Simulation summary

- La8As4Sb3P (I4/mmm), +3% uniaxial strain along [001]: SOGGA volume 30.5 Å^3/atom
- SnMg4Te5 (Imm2, no. 44): DFT-PBEsol volume 35.3 Å^3/atom
- ordered In0.5Al0.5S0.25Te0.75 (P3m1, no. 156), (0001) in-plane biaxial strain of +2%: HSE06+D3 volume 32.5 Å^3/atom
- In4CdPd (P4/mmm, no. 123): PET-OMat-S (machine-learned potential) volume 25.8 Å^3/atom
- ZrTeFI (Pm, no. 6): PET-MAD-S 1.6+D3(BJ) (machine-learned potential) volume 25.0 Å^3/atom
- NbZr4CN4 (R3m, no. 160), (0001) in-plane biaxial strain of +2.4%: DFT-r2SCAN volume 12.4 Å^3/atom
- L10 PtNi, (100) in-plane biaxial strain of -1.2%: DFT (LDA) (remark: doubtful) volume 12.3 Å^3/atom
- C28H32ZnO9 (C2, no. 5): r2SCAN+D3(BJ) volume 8.8 Å^3/atom
- Ag3P11 (Cm, no. 8), 4.5 GPa: revTPSS volume 18.9 Å^3/atom; vs experimental value: Ag3P11 (Cm) at ambient pressure: volume 20.31 Å³/atom (diffraction)
- Nb2MoO8 (Cmm2), -2.4% uniaxial strain along [010]: DFT-r2SCAN volume 13.9 Å^3/atom
- MgPb2SnTe3S (Pm): PET-MAD-S 1.6 (machine-learned potential) volume 30.9 Å^3/atom
- Nb11Ru (Immm), -3% uniaxial strain along [010]: DFT-PBEsol volume 16.9 Å^3/atom
- TiBiF6 (R-3, no. 148): PET-OMat-S (machine-learned potential) (remark: doubtful: it relaxed to a cell whose proportions differ from the given one's by over 8%) volume 18.2 Å^3/atom
- ordered BaSn0.25Ge0.75O3 (P1, no. 1), (001) in-plane biaxial strain of +2%: DFT-PBEsol volume 17.4 Å^3/atom
- ordered Ti2Al0.5Ga0.5 (Cmmm, no. 65): DFT (LDA) volume 15.6 Å^3/atom
- HgBrI (Cmc21, no. 36), 4 GPa: r2SCAN+D3(BJ) volume 29.3 Å^3/atom